Simulation summary

Task: estimate the DFT-r2SCAN result for the neutral copper self-interstitial in BeCu2Cl4 (beryllium copper chloride) (No. 121) (simulation box of 35 atoms).
Answer: computed maximum bandgap in the neighbourhood of the Fermi energy 1.034 eV and computed gap between the highest occupied and lowest unoccupied levels 0.346 eV

Q: What does DFT-PBEsol give for a (100) film of AgAl (about 9 Å thick ({110} on the underlying cubic axes), with Ga for the outermost Al)?
A: The avg. NN distance r_NN is 2.753 Å, the thickness between the outermost atoms is 7.184 Å and the separation between a replacement atom and the closest atom in the rest of the thin film is 2.764 Å.

Q: What does DFT-r2SCAN give for a calcium dopant on a magnesium site (4-fold site) in Mg3Nb6O11 (magnesium niobium oxide) (No. 164) (site fraction 1/6) (remark: doubtful)?
A: The energy of substitution is -0.35 eV.

Q: What does vdW-DF-C09 give for a nickel dopant on a titanium site (12-fold site) in Ti5Se4 (titanium selenide) (No. 87) (site fraction 1/15)?
A: The density of states within about 0.4 eV of the Fermi energy is 0.790 states/eV per atom.

Task: estimate the PET-OMat-S (machine-learned potential) result for Zr6IrTeSe (No. 190).
Answer: formation energy from the elements -0.71 eV atom⁻¹

As measured, NbS2 (P-3m1) has a = 3.42, c = 5.938 Å (film, 293 K, synchrotron powder XRD). As measured, NbS2 (rhombohedral, R3m) has a density of 4.4 g/cm³ (298 K).
Task: estimate the r2SCAN+D3(BJ) result for 1T-niobium disulfide.
Answer: cell parameter a 3.366 Å, c 5.871 Å, density 4.526 g/cc, avg. NN distance r_NN 2.471 Å and average nearest-neighbor distance around Nb (CN = 6) 2.471 Å

Q: What does DFT-PBEsol give for InGa3N2Sb2 (R3m)?
A: The density of states within about 0.2 eV of the Fermi energy is 0.249 states/eV per atom.

Task: estimate the DFT-r2SCAN result for a neutral vacant boron site (site 1 of 3) in BaYB12 (barium yttrium boride) (No. 123) (pure-element reservoirs, 28-atom supercell).
Answer: energy of formation 4.36 eV

Q: What does DFT-r2SCAN give for intermetallic Ta5WAu2 (No. 115)?
A: The density of states within about 0.4 eV of the Fermi energy is 1.061 states/eV per atom and the mixing energy relative to W3Au and Ta3Au in the Pm-3n structure is -1.031 meV per atom.

Q: What does PET-MAD-S 1.6 (machine-learned potential) give for Ba2Sc2Au2TeSe5 (No. 6)?
A: The Debye temperature derived from elastic moduli is 215.2 K.

Task: estimate the DFT-HSE06 result for SnGe3Se8 (C2).
Answer: formation energy from the elements -0.33 eV atom⁻¹

Task: estimate the DFT-r2SCAN result for intermetallic AgCu2 (No. 227).
Answer: density of states within about 0.4 eV of the Fermi energy 0.295 states/eV per atom

Q: What does DFT-r2SCAN give for a (001) slab of Y2GaTe (yttrium gallium telluride) (No. 63) (6.2 Å thick layer)?
A: The surface formation energy is 1.11 J m⁻².

Task: estimate the rVV10 result for a 2D form of InGa3TeSe3 (No. 8) (1 layer thick).
Answer: formation energy from the elements -0.38 eV atom⁻¹

Q: What does HSE06+D3 give for a sheet of Mo2SSeTe2 (Cm) (1 layer)?
A: The cleaving energy is 0.34 J m⁻².

Task: estimate the DFT-r2SCAN result for a neutral vacant silicon site (site 1 of 3) in TiRu6Si5 (titanium ruthenium silicide) (No. 12) (pure-element reservoirs, 36-atom supercell) (remark: doubtful).
Answer: energy of formation 1.32 eV